La2O4 (C2/m), 300 K by r²SCAN => lattice thermal conductivity (a) 10 W/(m K), lattice thermal conductivity (b) 9.5 W/(m K), lattice thermal conductivity (c) 6.9 W/(m K)
half-Heusler AlGeLi, 600 K by r²SCAN => lattice thermal conductivity 8.4 W/(m K), isotopically pure lattice thermal conductivity 8.6 W/(m K), lattice thermal conductivity in 100 nm grains 5.2 W/(m K), lattice thermal diffusivity 3.7 mm²/s, isochoric heat capacity 2.26 MJ/(m³ K), heat capacity weighted anharmonic linewidth percent of frequency 2.1
B4S7Sn (Pmn2_1), 600 K by r²SCAN => lattice thermal conductivity 2.3 W/(m K), isotopically pure lattice thermal conductivity 2.3 W/(m K), lattice thermal conductivity in 100 nm grains 1.8 W/(m K), lattice thermal diffusivity 0.98 mm²/s, isochoric heat capacity 2.33 MJ/(m³ K), heat capacity weighted anharmonic linewidth percent of frequency 2.5
Ge2O3 (R-3), 300 K by r²SCAN+rVV10 => lattice thermal conductivity 28 W/(m K), isotopically pure lattice thermal conductivity 29 W/(m K), lattice thermal conductivity in 100 nm grains 9.8 W/(m K), lattice thermal diffusivity 12 mm²/s, isochoric heat capacity 2.32 MJ/(m³ K), heat capacity weighted anharmonic linewidth percent of frequency 1.4
Cu2NiO5Si (C2/m), 600 K by r²SCAN+U => lattice thermal conductivity (a) 2.7 W/(m K), lattice thermal conductivity (b) 2.2 W/(m K), lattice thermal conductivity (c) 3.6 W/(m K)
RbNbO3 (P-1), at 300 K by r²SCAN => lattice thermal conductivity (a) 1.2 W/(m K), lattice thermal conductivity (b) 0.56 W/(m K), lattice thermal conductivity (c) 0.46 W/(m K)
TiVN2 (P4/mmm), at 300 K by r²SCAN (remark: metallic, and in good metals electrons carry most of the heat; the lattice part leaves out scattering by electrons, so may be too high) => lattice thermal conductivity 36 W/(m K), isotopically pure lattice thermal conductivity 38 W/(m K), lattice thermal conductivity in 100 nm grains 16 W/(m K), lattice thermal diffusivity 11 mm²/s, isochoric heat capacity 3.31 MJ/(m³ K), heat capacity weighted anharmonic linewidth percent of frequency 1.0
SbAsP2 (Cm), at 600 K by r²SCAN+rVV10 => lattice thermal conductivity (a) 1.3 W/(m K), lattice thermal conductivity (b) 10 W/(m K), lattice thermal conductivity (c) 2.4 W/(m K)
Ca2P3Zn2 (C2/m), 300 K by r²SCAN => lattice thermal conductivity (a) 2.4 W/(m K), lattice thermal conductivity (b) 4.4 W/(m K), lattice thermal conductivity (c) 2.8 W/(m K)
BiGd3O7 (Cmcm), 300 K by r²SCAN => lattice thermal conductivity 2.2 W/(m K), isotopically pure lattice thermal conductivity 2.2 W/(m K), lattice thermal conductivity in 100 nm grains 1.7 W/(m K), lattice thermal diffusivity 0.93 mm²/s, isochoric heat capacity 2.37 MJ/(m³ K), heat capacity weighted anharmonic linewidth percent of frequency 6.0
Ba3MnSb2O9 (P-3m1), at 600 K by r²SCAN+U => lattice thermal conductivity 2.4 W/(m K), isotopically pure lattice thermal conductivity 2.4 W/(m K), lattice thermal conductivity in 100 nm grains 2.0 W/(m K), lattice thermal diffusivity 0.84 mm²/s, isochoric heat capacity 2.81 MJ/(m³ K), heat capacity weighted anharmonic linewidth percent of frequency 5.4
NaORb (P4/nmm), 300 K by r²SCAN => lattice thermal conductivity 2.0 W/(m K), isotopically pure lattice thermal conductivity 2.0 W/(m K), lattice thermal conductivity in 100 nm grains 1.8 W/(m K), lattice thermal diffusivity 0.92 mm²/s, isochoric heat capacity 2.16 MJ/(m³ K), heat capacity weighted anharmonic linewidth percent of frequency 4.7
Ca2NNbO3 (Cmc2_1), 300 K by r²SCAN => lattice thermal conductivity 7.7 W/(m K), isotopically pure lattice thermal conductivity 7.8 W/(m K), lattice thermal conductivity in 100 nm grains 5.0 W/(m K), lattice thermal diffusivity 3.4 mm²/s, isochoric heat capacity 2.30 MJ/(m³ K), heat capacity weighted anharmonic linewidth percent of frequency 1.8
Ba2ZrSe2S2 (I4/mmm), at 300 K by r²SCAN+rVV10 => lattice thermal conductivity 2.3 W/(m K), isotopically pure lattice thermal conductivity 2.3 W/(m K), lattice thermal conductivity in 100 nm grains 1.9 W/(m K), lattice thermal diffusivity 1.7 mm²/s, isochoric heat capacity 1.36 MJ/(m³ K), heat capacity weighted anharmonic linewidth percent of frequency 4.2
orthorhombic Bi2Se3 (Pnma), at 300 K by r²SCAN+rVV10 => lattice thermal conductivity (b) 1.4 W/(m K); vs experiment: Bi2Se3 (R-3m): thermal conductivity 1.63 W/(m K) (roughly, in the basal plane, the lattice's part, at room temperature, on a bulk sample)
Zn3(AsO4)2 (zinc arsenate) (P2_1/c), 300 K by r²SCAN => lattice thermal conductivity 1.2 W/(m K), isotopically pure lattice thermal conductivity 1.2 W/(m K), lattice thermal conductivity in 100 nm grains 1.1 W/(m K), lattice thermal diffusivity 0.52 mm²/s, isochoric heat capacity 2.34 MJ/(m³ K), heat capacity weighted anharmonic linewidth percent of frequency 5.5